{"compound": "cubic Rb2CaVCl6", "space_group": "No. 225", "method": "r2SCAN+U+rVV10", "average Bader volume of Rb [Å^3]": 29.0, "average Bader volume of Ca [Å^3]": 12.4, "average Bader volume of V [Å^3]": 11.1, "average Bader volume of Cl [Å^3]": 31.6}
{"compound": "Zr3TiSb2As2", "space_group": "P3m1", "method": "r²SCAN", "remark": "metallic, and in good metals electrons carry most of the heat", "ratio of bulk modulus to shear modulus": 1.77, "longitudinal speed of sound [km s⁻¹]": 5.35, "shear wave velocity [km s⁻¹]": 3.04, "mean sound speed [km s⁻¹]": 3.38, "Debye temperature (ΘD) [K]": 361, "minimum phonon thermal conductivity [W/m·K]": 0.82}
{"compound": "hexagonal Na", "space_group": "No. 194", "method": "r²SCAN", "B0 [GPa]": 8, "measured": "Na (Im-3m): bulk modulus 6.7 GPa (from measured elastic constants)"}
{"compound": "monoclinic Sc3ZrSn", "space_group": "No. 11", "method": "r²SCAN", "DOS(EF) (with SOC) [per eV per atom]": 0.68}
{"compound": "orthorhombic YZrRu6B4", "space_group": "No. 47", "method": "r²SCAN", "B 2p PDOS per atom integrated over occupied states": 2.4, "barycentre of the filled part of the B 2p band referenced to the Fermi energy [eV]": -4.02}
{"compound": "tetragonal MgCo5Ga4", "space_group": "No. 123", "method": "r²SCAN", "maximum ρλ over the transport axes [×10⁻¹⁶ Ω m²]": 30.3}
{"compound": "hexagonal TmNiIn", "space_group": "No. 189", "method": "r²SCAN", "ε1 at 633 nm": 1.4, "imaginary permittivity ε″ at 633 nm": 17}
{"compound": "LaPdCu2Ga2", "space_group": "Cmmm", "method": "r²SCAN", "mean atoms-in-molecules (AIM) charge on La [e]": 1.50, "mean atoms-in-molecules (AIM) charge on Pd [e]": -0.80, "mean atoms-in-molecules (AIM) charge on Cu [e]": -0.36, "mean atoms-in-molecules (AIM) charge on Ga [e]": 0.01}
{"compound": "orthorhombic La3Pd2Zn2Si4", "space_group": "No. 71", "method": "r²SCAN", "average Bader volume of La [Å^3]": 22.5, "average Bader volume of Pd [Å^3]": 19.2, "average Bader volume of Zn [Å^3]": 19.3, "average Bader volume of Si [Å^3]": 20.3}
{"compound": "orthorhombic Sr3Ga3Al8", "space_group": "No. 71", "method": "r²SCAN", "Ga 4s PDOS per atom integrated over occupied states": 1.3, "barycentre of the filled part of the Ga 4s band referenced to the Fermi energy [eV]": -5.77, "Ga 4p PDOS per atom integrated over occupied states": 2.2, "barycentre of the filled part of the Ga 4p band referenced to the Fermi energy [eV]": -2.99, "Al 3p PDOS per atom integrated over occupied states": 2.3, "barycentre of the filled part of the Al 3p band referenced to the Fermi energy [eV]": -2.96}
{"compound": "trigonal K3ScNp2O9", "space_group": "No. 164", "method": "r²SCAN", "volume per atom [Å³/atom]": 14.5}
{"compound": "Ca2SnSe3", "space_group": "Immm", "method": "r2SCAN+rVV10", "rigidity modulus [GPa]": 32.2, "modulus of elasticity in tension [GPa]": 80.5, "Poisson's ratio ν": 0.25, "density ρ [g cm⁻³]": 4.57, "bulk modulus (K) [GPa]": 54.0, "universal elastic anisotropy (AU)": 1.1}